First-principles data

Crystal; Space group; Case; Theory; Calculated energy band gap [eV]; experimental value
Mg1 O2 Zn1; Pmn21; (001) biaxial strain, ε∥ = +1%, ε⊥ = 0; HSE06@PBE; 3.45; Mg1 O2 Zn1 (alloy, P63mc): band gap 4.5 eV (film)
N11 Si6 Y3; P4bm; biaxial ε∥ = -0.75%, (110) plane; HSE06@PBE; 4.44; -
Al5 N6 Y1; P2/m; -; HSE; 3.14; -
beta-Y2Si2O7; C2/m; under +3.38% shear between [010] and [100]; PBEsol0; 7.14; -